Task: estimate the r²SCAN result for BaLaIn4 (space group P6/mmm).
Answer: ρ_calc 6.446 g/cm³, ⟨d_NN⟩ 3.163 angstrom, lattice constant a 5.075 angstrom, c-axis length 8.495 angstrom and average distance between In and its 7 nearest neighbours 3.234 angstrom

As measured, K2GeAs2 (Ibam) has a = 7.028, b = 13.292, c = 6.548 Å (diffraction, on the paper's own axes).
Task: estimate the HSE06 result for K2GeAs2 (space group Ibam, no. 72).
Answer: ρ_calc 3.200 g/cm³, ⟨d_NN⟩ 2.843 angstrom, lattice constant a 7.064 angstrom, cell parameter along the b axis 13.40 angstrom, c-axis length 6.594 angstrom and average distance between K and its 10 nearest neighbours 3.611 angstrom

Q: What does r²SCAN give for RbICl2 (space group P63/mmc, no. 194)?
A: The ρ_calc is 2.498 g/cm³, the ⟨d_NN⟩ is 2.761 angstrom, the lattice constant a is 5.323 angstrom, the c-axis length is 15.34 angstrom and the average of the 6 shortest interatomic distances from the Rb site is 3.323 angstrom.

Task: estimate the HSE06 result for Lu2BiSbO8 (space group C2).
Answer: ρ_calc 9.057 g/cm³, ⟨d_NN⟩ 2.022 angstrom, lattice constant a 7.006 angstrom, cell parameter along the b axis 10.92 angstrom, c-axis length 5.092 angstrom and conventional unit-cell parameter β 130.5 deg

Task: estimate the r²SCAN result for NbAgAu3 (space group Cm, no. 8).
Answer: ρ_calc 15.14 g/cm³, ⟨d_NN⟩ 2.816 angstrom, lattice constant a 8.963 angstrom, cell parameter along the b axis 4.221 angstrom, c-axis length 6.336 angstrom and conventional unit-cell parameter β 133.6 deg

Q: What does r²SCAN give for MgNbZnNi (space group F-43m, no. 216)?
A: The ρ_calc is 6.737 g/cm³, the ⟨d_NN⟩ is 2.683 angstrom, the lattice constant a is 6.196 angstrom and the average of the 8 shortest interatomic distances from the Zn site is 2.683 angstrom.

Q: What does PBEsol give for Ru2NiGa (space group P4/mmm, no. 123)?
A: The ρ_calc is 10.86 g/cm³, the ⟨d_NN⟩ is 2.541 angstrom, the lattice constant a is 4.132 angstrom, the c-axis length is 2.960 angstrom and the average of the 8 shortest interatomic distances from the Ru site is 2.541 angstrom.

Q: What does r²SCAN give for Sc2LaNi (space group P4mm, no. 99)?
A: The ρ_calc is 5.077 g/cm³, the ⟨d_NN⟩ is 2.939 angstrom, the lattice constant a is 3.342 angstrom, the c-axis length is 8.418 angstrom and the mean first-shell distance ⟨R⟩ for the Sc site is 3.272 angstrom.

Task: estimate the HSE06 result for CsC (space group Immm, no. 71).
Answer: ρ_calc 3.377 g/cm³, ⟨d_NN⟩ 2.299 angstrom, lattice constant a 5.325 angstrom, cell parameter along the b axis 6.561 angstrom, c-axis length 8.159 angstrom and average of the 6 shortest interatomic distances from the Cs site 3.392 angstrom

Task: estimate the r2SCAN+rVV10 result for Mo2O2IBr3 (space group P1).
Answer: ρ_calc 5.285 g/cm³, ⟨d_NN⟩ 2.265 angstrom, lattice constant a 3.768 angstrom, cell parameter along the b axis 7.150 angstrom, c-axis length 7.402 angstrom and average of the 2 shortest interatomic distances from the Mo site 1.884 angstrom

Task: estimate the r²SCAN result for SnGeO3 (space group R3m, no. 160).
Answer: ρ_calc 6.904 g/cm³, ⟨d_NN⟩ 1.942 angstrom, lattice constant a 5.451 angstrom, c-axis length 6.711 angstrom and average of the 3 shortest interatomic distances from the Sn site 2.283 angstrom

Q: What does r²SCAN give for In3AlAsSb3 (space group Pm, no. 6)?
A: The ρ_calc is 5.272 g/cm³, the ⟨d_NN⟩ is 2.675 angstrom, the lattice constant a is 7.750 angstrom, the cell parameter along the b axis is 4.496 angstrom, the c-axis length is 7.783 angstrom and the conventional unit-cell parameter β is 109.5 deg.

Q: What does r²SCAN give for NbMoGe2Si2 (space group Amm2, no. 38)?
A: The ρ_calc is 7.294 g/cm³, the ⟨d_NN⟩ is 2.679 angstrom, the lattice constant a is 4.663 angstrom, the cell parameter along the b axis is 4.669 angstrom, the c-axis length is 8.162 angstrom and the average of the 10 shortest interatomic distances from the Nb site is 2.701 angstrom.

Q: What does r²SCAN give for TaTi3C4 (space group Cmmm, no. 65)?
A: The ρ_calc is 7.439 g/cm³, the ⟨d_NN⟩ is 2.178 angstrom, the lattice constant a is 6.168 angstrom, the cell parameter along the b axis is 8.728 angstrom, the c-axis length is 3.090 angstrom and the average of the 6 shortest interatomic distances from the Ta site is 2.192 angstrom.

Q: What does HSE06+D3 give for Rh2Cl2I3Br (space group P1, no. 1)?
A: The ρ_calc is 5.244 g/cm³, the ⟨d_NN⟩ is 2.474 angstrom, the lattice constant a is 6.351 angstrom, the cell parameter along the b axis is 6.450 angstrom, the c-axis length is 6.767 angstrom and the average distance between I and its 2 nearest neighbours is 2.623 angstrom.

Task: estimate the r²SCAN result for Ti2AuNiAl2 (space group P-6m2).
Answer: ρ_calc 7.437 g/cm³, ⟨d_NN⟩ 2.547 angstrom, lattice constant a 4.332 angstrom, c-axis length 5.570 angstrom and average of the 11 shortest interatomic distances from the Au site 2.769 angstrom

Task: estimate the r²SCAN result for IrB2 (space group Pmmn).
Answer: ρ_calc 12.43 g/cm³, ⟨d_NN⟩ 1.921 angstrom, lattice constant a 3.146 angstrom, cell parameter along the b axis 4.522 angstrom, c-axis length 4.015 angstrom and average of the 8 shortest interatomic distances from the Ir site 2.203 angstrom

Q: What does r²SCAN give for Nb5Mo3 (space group Cmmm, no. 65)?
A: The ρ_calc is 9.203 g/cm³, the ⟨d_NN⟩ is 2.777 angstrom, the lattice constant a is 9.084 angstrom, the cell parameter along the b axis is 9.239 angstrom, the c-axis length is 3.235 angstrom and the average of the 8 shortest interatomic distances from the Nb site is 2.809 angstrom.

Task: estimate the r²SCAN result for Ti7Au (space group P4/mmm, no. 123).
Answer: ρ_calc 6.449 g/cm³, ⟨d_NN⟩ 2.851 angstrom, lattice constant a 5.809 angstrom, c-axis length 4.060 angstrom and mean first-shell distance ⟨R⟩ for the Ti site 3.001 angstrom

Q: What does r²SCAN give for Nb2Mo2VCr3C4 (space group I4mm, no. 107)?
A: The ρ_calc is 7.710 g/cm³, the ⟨d_NN⟩ is 2.016 angstrom, the lattice constant a is 4.376 angstrom, the c-axis length is 14.23 angstrom, the avg. NN distance (Cr) is 1.930 angstrom and the avg. NN distance (V) is 1.964 angstrom.

Task: estimate the r²SCAN result for ZrCuGaAl (space group Pmmm).
Answer: ρ_calc 6.498 g/cm³, ⟨d_NN⟩ 2.806 angstrom, lattice constant a 3.965 angstrom, cell parameter along the b axis 3.971 angstrom, c-axis length 4.081 angstrom and average of the 12 shortest interatomic distances from the Zr site 2.833 angstrom

Task: estimate the r²SCAN result for MgPbTi2O6 (space group Pmm2, no. 25).
Answer: ρ_calc 5.454 g/cm³, ⟨d_NN⟩ 1.925 angstrom, lattice constant a 3.754 angstrom, cell parameter along the b axis 7.532 angstrom, c-axis length 4.557 angstrom and average of the 8 shortest interatomic distances from the Mg site 2.487 angstrom

Measurements on Rb2PtBr6 (Fm-3m) find a = 10.41 Å (K2PtCl6 type, cubic, X-ray powder diffraction).
Task: estimate the HSE06 result for vacancy-ordered double perovskite Rb2PtBr6 (space group Fm-3m).
Answer: ρ_calc 4.625 g/cm³, ⟨d_NN⟩ 2.762 angstrom, lattice constant a 10.67 angstrom and mean first-shell distance ⟨R⟩ for the Br site 2.472 angstrom

Q: What does PBEsol give for KLiTe (space group P63/mmc, no. 194)?
A: The ρ_calc is 3.177 g/cm³, the ⟨d_NN⟩ is 3.021 angstrom, the lattice constant a is 4.733 angstrom, the c-axis length is 9.356 angstrom and the average of the 3 shortest interatomic distances from the Li site is 2.733 angstrom.